According to GGA-PBEsol, bct tin in I4/mmm has an average volume per atom of 26.2 Å³/atom. In experiments on Sn (I4/mmm), the volume is 29.51 Å³/atom (diffraction).

According to PET-OMAD-S (machine-learned potential), NaYBi6 in P4/mmm has an elastic stiffness constant C44 of 21.18 GPa.

At the MACE-MPA-0 (machine-learned potential) level, KPdS6I in P312 shows an average volume per atom of 29.5 Å³/atom.

According to GGA-PBEsol, Cd2SSe in Cm has an average volume per atom of 26.5 Å³/atom.

At the DFT-LDA level, ordered SnS0.25Se1.75 in P3m1 shows a density of states within about 0.4 eV of the Fermi energy of 0.401 states/eV per atom.

According to GGA-PBE, Hf4AlN3 in P6_3/mmc (with the lattice vectors of Ti4AlN3) has a ⟨dNN⟩ of 2.206 Å and a mean radius of the first coordination shell around the hafnium site of 2.143 Å.

According to GGA-PBE, Al2GaNP2 in P3m1 (at p = 4.5 GPa) has a volumetric strain of -4.419 %.

At the r²SCAN+rVV10 level, Cr3Si-type V3Ge (-3% biaxial strain parallel to (001)) shows a theoretical Eg of 0.00 eV. As measured, unstrained V3Ge (A15, Pm-3n) has a band gap of 0 eV (a metal, no gap).

According to DFT-LDA, ordered Cd0.2Zn0.8S in R3m has a CBM effective mass of 0.15 m_0.

According to r²SCAN+D3(BJ)-ATM, CO2 in I-42d has a static εr of 6.1. In experiments on CO2 (Pa-3), the static permittivity is 2.12 (polycrystal, 96% dense, time-domain reflectometry).

According to PET-MAD-S 1.6 (machine-learned potential), 4H-germanium in P6_3/mmc has a softest optical mode frequency at q = 0 (negative if unstable) of 47.83 cm⁻¹.

According to AM05, MoGe in P6/mmm (with the lattice vectors of FeGe) has a density of states within about 0.2 eV of the Fermi energy of 0.400 states/eV per atom.

According to GGA-PBEsol, nickel monosilicide (NiSi) in Pmmn (uniaxial [100] strain of -1.5%) (remark: without LO-TO splitting) has a top zone-centre optical mode of 414 cm⁻¹. Experimentally, NiSi (Pnma) has a highest zone-centre phonon of 398 cm⁻¹ (film, Raman scattering at room temperature).

At the PET-OMat-S (machine-learned potential) level, nickel aluminate (NiAl2O4) in Fd-3m (remark: without LO-TO splitting) shows a top zone-centre optical mode of 741 cm⁻¹. In experiments on NiAl2O4 (alloy, Fd-3m), the highest zone-centre phonon is 748 cm⁻¹ (nanostructure, Raman).

At the PET-MAD-S 1.6 (machine-learned potential) level, TiSi5N8 in I-4 shows an elastic stiffness constant C44 of 157.9 GPa and a Poisson's ratio νH in the Hill approximation of 0.302.

At the MACE-MPA-0+D3(BJ) (machine-learned potential) level, ordered Zr0.5Ti0.5O2 in I-4m2 (-1% biaxial strain parallel to (001)) shows an average volume per atom of 13.1 Å³/atom.

According to GGA-PBE, LaYAl2O6 in I-42m (uniaxial [100] strain of +0.8%) has an average volume per atom of 10.8 Å³/atom.

According to rVV10, GeY3SbS7 in P3m1 has a hole eff. mass (directional harmonic avg.) of 1.171 m_0.

According to GGA-PBEsol, Cr3GaN in Pm-3m (with the lattice vectors of Co3GaN) has a magnetic moment of 0.00 μ_B/atom.

According to SevenNet-0 (machine-learned potential), YScN2 in P4/mmm (uniaxial [110] strain of +1%) (remark: without LO-TO splitting) has a top zone-centre optical mode of 501 cm⁻¹.

According to SCC-DFTB (tight binding), hcp Ag in P63/mmc (+1.5% biaxial strain in the (0001) plane, other dimensions held) (remark: without LO-TO splitting) has a top zone-centre optical mode of 103 cm⁻¹.

At the MACE-MPA-0 (machine-learned potential) level, ordered Ga1.5Al0.5NAs in Cmm2 (-1% biaxial strain parallel to (001)) (remark: doubtful: it relaxed to a cell whose proportions differ from the given one's by over 8%) shows a strain energy per atom of 0.830 meV per atom and a ⟨σ∥⟩ (tension positive) of -0.807 GPa.

According to PET-OMat-S (machine-learned potential), ordered NaTa0.5Nb0.5O3 in P4/mmm (uniaxial [110] strain of +3.6%) has an average volume per atom of 12.9 Å³/atom.

According to GGA-PBEsol, Mg4AsI5 in P-62m has a CBM effective mass of 0.21 m_0.

At the r²SCAN level, cadmium manganite (CdMn2O4) in I4_1/a (with the lattice vectors of MgMn2O4) shows a magnetic moment of 1.14 μ_B/atom.

At the GGA-PBE level, SiNbN2 in P3m1 shows a density of states within about 0.2 eV of the Fermi energy of 0.658 states/eV per atom and an average Fermi velocity of 2.269 10⁵ m/s.

According to GGA-PBEsol, TiPtSi in Pnma (+1% biaxial strain parallel to (010)) has a theoretical Eg of 0.00 eV.

According to GGA-PBE, β-divanadium hydride in C2/m (-3% biaxial strain parallel to (001)) has an average volume per atom of 9.4 Å³/atom.

At the GGA-PBEsol level, SiRu in R-3m shows a density of 8.307 g/cm^3, a ⟨dNN⟩ of 2.487 Å, an a-axis length of 2.812 Å, a lattice parameter c of 11.31 Å and a mean Si-site bond distance (CN = 12) of 2.650 Å. When SiRu (FeSi type, P213) is measured, the density is 8.25 g/cm³.

At the GGA-PBE level, BeTe in F-43m shows a Poisson's ratio νH in the Hill approximation of 0.211, a vL (polycrystal) of 4.724 km s⁻¹, a polycrystalline transverse sound velocity of 2.859 km s⁻¹ and a Debye temperature derived from elastic moduli of 331.9 K.

At the GGA-PBEsol level, Ru2CoNiSi8 in Cm (-1% uniaxial strain along [010]) shows a density of states within about 0.4 eV of the Fermi energy of 0.286 states/eV per atom, a strain energy per atom of 0.671 meV per atom and a uniaxial stress (tension positive) of -1.387 GPa.

At the vdW-DF-cx level, ZnGeN2 in P-6m2 (on the lattice of ZnSiN2) shows a density of states within about 0.2 eV of the Fermi energy of 0.277 states/eV per atom and an average Fermi velocity of 4.344 10⁵ m/s.